compound & symmetry & functional & average volume per atom [Å^3/atom] & experimental value \\
\hline
bismuth bromide & Cmcm, no. 63 & HSE06+D3 & 28.4 & BiBr3 (C2/m): volume = 36.37 Å³/atom (diffraction) \\
Zr$_{2}$RuRhSb$_{2}$ & P-4m2, no. 115 & r2SCAN & 20.9 & - \\